DFT results

Compound; Symmetry; Functional; Result; observed
AgI; F-43m; DFT (r2SCAN); volume 35.5 Å³/atom; volume = 34.31 Å³/atom (diffraction)
Cu4Y2P5; I4/mmm; DFT (r2SCAN); net moment 0.00 μB/atom; -
MoK2Cl4; P4/mmm; HSEsol; net moment 0.00 μB/atom; -
VReO6; P21; r2SCAN+rVV10; energy of formation -2.02 eV/atom; -